Simulation summary

## Cd1 Mg1 O3 Zn1 (Cm)
SevenNet-0 (machine-learned potential) results
bulk elastic modulus: 112 GPa

## B2 AlCo
PET-OMat-S (machine-learned potential) results
bulk elastic modulus: 176 GPa
experimental value: bulk modulus 162 GPa

## Br3 Cl1 H4 Sr4 (I4mm)
DFT-PBE results
bulk elastic modulus: 31 GPa

## Cu3 In1 O2 (R-3m)
SevenNet-l3i5 (machine-learned potential) results
bulk elastic modulus: 53 GPa

## ordered Sr0.5Ca0.5TiO3 (Fm-3m)
DFT-PBE results
bulk elastic modulus: 174 GPa

## ordered Cd2Sn0.5Si0.5O4 (F-43m)
SevenNet-0 (machine-learned potential) results
bulk elastic modulus: 125 GPa

## Al1 Ga1 S3 (R3c)
PET-OMAD-S (machine-learned potential) results
bulk elastic modulus: 96 GPa

## Al3 Ni1 Sc2 (P-3m1)
DFT-PBEsol results
bulk elastic modulus: 95 GPa

## Au1 Pd1 Sn8 (C222)
PET-MAD-S 1.6 (machine-learned potential) results
bulk elastic modulus: 54 GPa

## Co2 Mo3 Si3 (Cmcm)
SevenNet-l3i5 (machine-learned potential) results
bulk elastic modulus: 220 GPa

## PbSi2N4 (Pm)
PET-MAD-S 1.6 (machine-learned potential) results
bulk elastic modulus: 151 GPa

## Al2 As4 B1 Ga1 (P-42m)
DFT-PBEsol results
bulk elastic modulus: 83 GPa

## Ir1 O4 Ti1 (Cmmm)
MACE-MPA-0 (machine-learned potential) results
bulk elastic modulus: 207 GPa

## Ta1 W6 (Fmmm)
EAM (force field) results
bulk elastic modulus: 290 GPa

## Hf2 O8 Sn1 Zr1 (Cm)
DFT-r2SCAN results
bulk elastic modulus: 186 GPa

## Co1 Fe3 Ni3 Pt5 (P2/m)
EAM (force field) results
bulk elastic modulus: 201 GPa